Computed values

| Formula | Space group | System | Theory | Remark | Highest-frequency Γ mode without LO–TO splitting [cm⁻¹] | experimental value |
|---|---|---|---|---|---|---|
| Ag2PtGa | F-43m, cubic | - | PBE | without LO-TO splitting | 160 | - |
| Pb2SbBr | P3m1, trigonal | - | PBE | without LO-TO splitting | 116 | - |
| B2 TiRh | - | - | PET-OMat-S (machine-learned potential) | without LO-TO splitting | 188 | - |
| TaZrC2 | R-3m, rhombohedral | at the lattice parameters of TaNbC2 | PBEsol | without LO-TO splitting | 754 | - |
| β-magnesium hydride | Pa-3, cubic | - | r2SCAN | without LO-TO splitting | 1334 | - |
| zinc-blende GaSb | F-43m | +3% uniaxial strain along [111] | PBE | without LO-TO splitting | 209 | GaSb (F-43m): highest zone-centre phonon 226 cm⁻¹ (by Raman scattering, on a bulk sample) |
| YSc2N3 | P-3m1 | - | PET-MAD-S 1.6 (machine-learned potential) | without LO-TO splitting | 636 | - |
| wurtzite indium(III) arsenide | - | -3% equibiaxial strain in (0001) | PET-OMAD-S (machine-learned potential) | without LO-TO splitting | 222 | InAs (P63mc): highest zone-centre phonon 217.2 cm⁻¹ (nanostructure, 78 K, Raman scattering) |